DFT results

TaOI2 [C2/m] by MACE-MPA-0+D3(BJ) (machine-learned potential) => V/N 26.9 Å³ per atom; vs experiment: volume 26.61 Å³/atom (293 K, diffraction)
orthorhombic Ca2PdNiZn [Imm2], biaxial ε_∥ = +3%, (001) plane by LDA => V/N 19.4 Å³ per atom
orthorhombic KNa2AuO2 [Pnnm] by HSE06 => V/N 18.2 Å³ per atom; vs experiment: volume 18.71 Å³/atom (diffraction)
rhombohedral K2CdGeCl6 [R3] by PBEsol => V/N 26.8 Å³ per atom